DFT results

GGA-PBE predicts that a (101̄0)-oriented AlZrN₂ surface (P3̄m1) (5.2 Å film) has a work function of 3.98 eV.
GGA-PBEsol gives a (112̄0)-oriented PdCo surface (P6̄m2) (4.0 Å film) a work function of 4.78 eV.
r2SCAN meta-GGA gives a (112̄0)-oriented IrRu surface (R3̄m) (8.1 Å film) a work function of 4.53 eV.
GGA-PBE predicts that a (1 1 0)-oriented NbP surface (I4₁md) (10.6 Å film) has a work function of 3.85 eV.
GGA-PBE predicts that a slab model of the (101̄0) surface of AuS (about 10 Å thick) has a work function of 5.86 eV.
GGA-PBE gives a slab model of the (001) surface of In (about 7 Å thick, with Ni for the outermost In) a work function of 4.06 eV.
PW91 predicts that a free-standing 2D crystal of orthorhombic WTe₂ (1 layer) has a work function of 4.39 eV. Experiment gives WTe2 (Pmn21) a work function of 4.9 eV ((001) face, laser ARPES).
r2SCAN meta-GGA gives sulfur at the phosphorus position (S_P) in a sheet of BP (1 in 16) a work function of 4.07 eV.